Within r2SCAN+D3(BJ), HfO3 (Cmcm, No. 63) is found to have a computed band gap of 3.50 eV.
Within HSE06, Ge5In2Sn3Sr4Zn6 (Fmm2, No. 42) ((001)-plane biaxial strain: -0.75%) is found to have a computed band gap of 0.00 eV.
Experimentally, P (black phosphorus (orthorhombic), Cmce) has a band gap of 0.33 eV (4.4 K, scanning tunneling spectroscopy). P (I4/mmm) was studied in HSE06+D3(BJ), where its computed band gap equals 0.00 eV.
Zr2MoGe2 (P4/mbm) (+1% biaxial strain in the (100) plane) was studied in vdW-DF3-opt1, where its computed band gap equals 0.00 eV.
AlHf3 (Pm-3n, No. 223) (at the lattice parameters of Nb3Al) was studied in HSE06, where its computed band gap equals 0.00 eV.
Within GAM, Ga5InSr2Zn2 (C2, No. 5) is found to have a computed band gap of 0.00 eV.
Within DD-r2SCANH, K2Li3Br5 (C2/m) is found to have a computed band gap of 7.41 eV.
Within HSE06, AlIn3N5Sc (Imm2, No. 44) is found to have a computed band gap of 1.54 eV.